Simulation summary

Calculations on SiIn (F-43m) with r2SCAN (remark: doubtful: it includes the strain energy of another functional's geometry) yield an energy of formation of 0.46 eV/atom. Calculations on Cs₂MnTe₂ (Ibam) (uniaxially strained by -3% along [010]) with PBEsol yield a volume of 41.3 Å³/atom. Experiment gives unstrained Cs2MnTe2 (Ibam) a volume of 43.20 Å³/atom (diffraction). With PBEsol, we obtain for CoAsO₃ (R3c) (+1% (0001) biaxial strain) a lattice constant a of 5.297 Å, a lattice constant c of 12.94 Å, a density of 5.766 g/cm³, a mean distance to the nearest neighbour of 1.913 Å, a shortest distance from O to its first shell of neighbours of 1.907 Å and a longest distance from O to its first shell of neighbours of 1.950 Å. With PBEsol, we obtain for Ag₃Cu₅O₄ (Cm) (+1.5% (001) biaxial strain) (remark: doubtful: the gap is so narrow that the bands may be inverted) a mean electron mass of 0.75 m_e. Calculations on MgAgNiF₆ (P3̄1c) with PBE+U yield a largest spin moment on one atom of 1.840 μB. With LDA, we obtain for FeCo₃PdNi₃ (P4̄m2) (uniaxially strained by +2.4% along [001], zero transverse strain) a net moment of 1.21 μB/atom. Calculations on 1T-hafnium diselenide with HSE06@PBE yield a computed smallest direct gap of 2.271 eV. In the lab, it shows a smallest direct gap of 2.02 eV (1T, reflectivity). With r2SCAN, we obtain for ZrW2MoN4 (P3m1) (+1% uniaxial strain along [11-20]) a volume of 10.6 Å³/atom.